DFT results

The (112) surface of tetragonal niobium chromium silicide (Nb$_4$CrSi$_3$) (I4/mcm) (treated as non-magnetic) was studied in PBEsol, where its WF equals 4.0 eV.

The (302) surface of pyrite-type MgTe2 (Pa-3) was studied in r²SCAN, where its E$_{surf}$ equals 0.4 J/m^2.

rhombohedral yttrium vanadium oxide (Y$_3$VO$_6$) (R$\bar{3}$) was studied in r2SCAN+U+rVV10, where its cell volume per atom equals 13 Å³/atom.

Within r²SCAN, the (021) surface of orthorhombic barium indium oxide (Ba$_7$In$_3$O$_2$) (Cmmm) is found to have an E$_{surf}$ of 0.5 J/m^2.

tetragonal Ag$_2$AlBS$_4$ (I$\bar{4}$) was studied in r2SCAN+rVV10, where its density equals 4.30 g/cm3, its decomposition energy (negative if stable) equals 17 meV per atom and its E$_{coh}$ per atom equals 4.20 eV atom⁻¹.

Within r²SCAN, the (010) surface of RbLuMgS3 (Cmcm) is found to have a VBM depth below vacuum of 3.5 eV.

Within r2SCAN+U+rVV10, monoclinic manganese iron chloride (MnFe$_2$Cl$_8$) (C2/m) is found to have a density of 2.65 g/cm3 and a decomposition energy (negative if stable) of 53 meV per atom.

Within derived from AMSET without the carriers' screening of phonons (r2SCAN's bands fitted to HSE06's, with spin-orbit coupling), and from the phonons' Boltzmann equation (r2SCAN+rVV10), MgSnP2 (I-42d) is found to have a dimensionless figure of merit at 300 K, optimised over hole concentration, using the computed phonon thermal conductivity of 0.0214.

Within Kwant, on bands from HSE06 with spin-orbit coupling, monoclinic CuIIn$_2$Se$_3$ (Cm) is found to have a forward-bias peak tunneling current of 4.08 log₁₀ of A/cm², a zero-bias tunneling resistance of -5.5 log₁₀ of Ω cm² and a tunnelling current density under 0.3 V reverse bias of 5.7 log₁₀ of A/cm².

Within HSE06, monoclinic O$_4$WZn is found to have an ε$_s$ of 18. In experiments on it, the static permittivity is 15 (microwave permittivity).

a hexagonal CdClHO(20$\bar{2}$1) slab (P6$_3$mc) was studied in r2SCAN+rVV10, where its E$_{surf}$ equals 0.6 J/m^2.

Within r²SCAN, monoclinic sodium silver oxide (NaAg$_3$O$_4$) (P2/m) is found to have a net magnetization of 0.0 μ_B/atom.

Within r²SCAN, CaLaMgTaO6 (P21) is found to have a cell volume per atom of 12 Å³/atom.

Within r²SCAN, La5IrSe4 (I4/mmm) is found to have a width of the photon-energy interval showing hyperbolic behaviour of 0.00 eV, a chroma of 3, a CIE L* of 57, a redness (a*) of -3, a b* of -1 and a minimum plasma energy over polarizations of 2.24 eV.

orthorhombic rubidium hafnium oxide (Rb$_2$HfO$_3$) (Pnma) (temperature: 300) was studied in HSE06, where its κ$_L$ along the highest-κ$_L$ direction (BTE, HSE06, 300 K) equals 1.93 W/(m K), its isotopically pure mean κ$_L$ at 300 K (HSE06, BTE) equals 1.12 W/(m K), its four-phonon scattering rate normalized to the total rate for heat-carrying phonons at 300 K (BTE at the HSE06 level) equals 27.1 %, its thermal-conductivity-weighted median phonon mean free path at 300 K from HSE06 BTE calculations equals 2.3 nm, its lattice contribution to the a-axis thermal conductivity at 300 K (HSE06 + BTE) equals 1.93 W/(m K) and its bb component of the lattice thermal conductivity tensor at 300 K (BTE with HSE06 force constants) equals 0.64 W/(m K).

BaCuCl3 (P21/c) (temperature: 900, bands: hse06, doping: 19) was studied in Boltzmann transport with scattering in proportion to the density of states (r2SCAN's bands fitted to HSE06's, with spin-orbit coupling), where its thermoelectric power for 10¹⁹ electrons/cm³ at 900 K in the DOS scattering model equals -328 μV/K and its thermoelectric power for 10¹⁹ holes/cm³ at 900 K in the DOS scattering model equals 590 μV/K.

orthorhombic strontium zinc oxide (SrZn$_2$O$_3$) (Immm) was studied in r²SCAN, where its density equals 5.98 g/cm3, its decomposition energy (negative if stable) equals 32 meV per atom and its E$_{coh}$ per atom equals 4.25 eV atom⁻¹.

orthorhombic calcium tin oxide (CaSnO$_3$) (Pnma) (wavelength: 266, thickness: 1200, diameter: 40, bias: 3, gap: G0W0, bands: semilocal) was studied in a photodiode's simulation (drift-diffusion, with G0W0's gap and AMSET on r2SCAN's bands), where its QE (λ = 266 nm) equals 0.00 % and its bandwidth × quantum efficiency equals 0.00 GHz.

Within HSE06, monoclinic CdCu$_2$Se$_2$SiTe$_2$ (C2) is found to have a computed band-gap energy of 1.3 eV.

Bi3O3Se (R-3) was studied in r²SCAN, where its ΔH$_f$ equals -0.9 eV atom⁻¹.

Nd2GeO5 (No. 14) was studied in r²SCAN, where its ΔH$_f$ equals -3.1 eV atom⁻¹.

orthorhombic Ta-Nb-Rh-Au compound Ta$_2$Nb$_{10}$RhAu$_3$ (Pmmm) was studied in r²SCAN, where its cell volume per atom equals 18 Å³/atom.

orthorhombic zirconium niobium carbide (ZrNb$_2$C$_3$) (Immm) was studied in revTPSS, where its density equals 7.42 g/cm3 and its electronic density of states at the Fermi level N(E$_F$) equals 0.32 per eV per atom.

Within strained cells' stresses (r2SCAN+rVV10), Ga2GeTe (I-42d) (temperature: 600, bands: hse06, carriers: electrons, doping: 19) is found to have a longitudinal elastic stiffness given to AMSET of 101 GPa.

Within r2SCAN+rVV10, tetragonal scandium indium sulfide (ScIn$_3$S$_6$) (I4$_1$/amd) is found to have a ΔH$_f$ of -1.1 eV atom⁻¹.

Within PBEsol, with HSE06's band energies, tetragonal Ga$_2$GeN$_4$Zn (I$\bar{4}$2m) is found to have a share of electron resistivity from LA and TA phonon scattering (nearest 5%) of 5 %, an electron momentum relaxation time of 190 fs, an electron mobility along the highest-mobility axis (full matrix elements) of 1600 cm²/Vs, a magnitude of the Seebeck coefficient at an electron concentration of 10¹⁸ cm⁻³ in that model of 240 μV/K, an electron density-of-states effective mass (HSE06) of 0.20 m0 and an in-plane (basal) mobility of electrons in a uniaxial crystal of 1600 cm²/Vs.

Zr2TlIn (P4/mmm) was studied in r²SCAN, where its cell volume per atom equals 22 Å³/atom.

tetragonal lanthanum indium oxide (La$_4$In$_2$O) (I4/mmm) was studied in PBEsol, where its shear modulus μ equals 18 GPa and its Young's modulus E equals 48 GPa.

Within HSEsol, tetragonal lithium aluminum telluride (LiAlTe$_2$) (I$\bar{4}$2d) is found to have a ΔH$_f$ of -0.8 eV atom⁻¹.

triclinic lithium tungsten oxide (Li$_2$W$_2$O$_7$) (P$\bar{1}$) was studied in r²SCAN, where its shear modulus μ equals 30 GPa and its Young's modulus E equals 77 GPa.

Within r²SCAN, tetragonal yttrium hafnium nitride (Y$_4$HfN$_4$) (I4/m) is found to have a bulk elastic modulus of 143 GPa.

Within r²SCAN, orthorhombic zirconium germanide (ZrGe) (Cmcm) is found to have a shear modulus μ of 72 GPa and a Young's modulus E of 182 GPa.